First-principles data

crystal	symmetry	system	theory	volume [Å³ per atom]	observed
Sr7CaAs4	R3m	-	WC	40.1	-
In4NAs3	P3m1	-	HSE06	25.0	-
PbCdSn2Te4	C2/m	-	PET-OMat-S (machine-learned potential)	32.5	-
Nb3CoAl3Ge2	P-62m	-	HSE06	15.0	-
Ta2Nb3VN6	P-6m2	-	PET-OMat-S (machine-learned potential)	10.5	-
CdMgZnSSe2	Cc	-	r2SCAN	24.7	-
CdZn7S5Se3	P3m1	-	PBEsol	21.0	-
Cu2SnSb	P-6m2	-	HSE06	19.3	-
WPtCu	P4/nmm	-	GAM	14.6	-
Ba4SnSiSe8	Pm	-	MACE-MPA-0 (machine-learned potential)	33.1	-
magnesium metaniobate (MgNb2O6)	C2/m	-	PBEsol	12.3	MgNb2O6 (Pbcn): volume = 11.31 Å³/atom (diffraction)
Cd5ZnSeS3Te2	Cm	-2% (010) biaxial strain	r2SCAN	27.5	-
titanium(I) fluoride (TiF)	R-3m	+2% (0001) biaxial strain	HSE06+D3(BJ)	12.8	-
Ti2CB	P-3m1	-	r2SCAN	10.8	-
V4ReCu3As4	I4mm	-	r2SCAN	14.4	-
La3Te2S	P-3m1	at 6 gigapascals	HSE06	28.4	-
Sn4SiGe5	Imm2	-	r²SCAN+rVV10	26.9	-
In4N3As	P3m1	-1.2% uniaxial strain along [0001]	HISS	17.6	-
YScAu	I4mm	-	r2SCAN	24.3	-
Ba2AuCuAl6	R-3m	-	HSE06	23.6	-
BaRuAs2	R-3m	-	r2SCAN	22.7	-
fluorite-type nickel disilicide	-	+2.25% (110) biaxial strain	GFN1-xTB (tight binding)	15.2	unstrained NiSi2 (Fm-3m): volume = 13.17 Å³/atom (diffraction)
InGaTe	P3m1	uniaxial strain ε = -1% along [0001]	HSE06	28.4	-
CsRbSr2P2	P4mm	-	HSE06	38.3	-
YZr3	P-6m2	-	PBEsol	24.1	-
Cu2HgIn2S5	Cm	-	r2SCAN	22.1	-
Mg3BeSTe3	R3m	-	PBEsol	27.4	-
MoRu2IrAl2	I4mm	-	HSE12s	13.4	-
VAgGa	P4/nmm	-	PBEsol	14.8	-
orthorhombic tridymite (silicon(IV) oxide)	C2221	uniaxial strain ε = +0.8% along [100]	r2SCAN	15.0	unstrained SiO2 (C2221): volume = 15.08 Å³/atom (diffraction)
elemental phosphorus (P)	Amm2	-	r²SCAN+D3(BJ)	21.1	P (Cmce): volume = 19.03 Å³/atom (293 K, diffraction)
Al2PAs	P3m1	uniaxial strain ε = -1.5% along [0001]	SevenNet-0+D3(BJ) (machine-learned potential)	21.4	-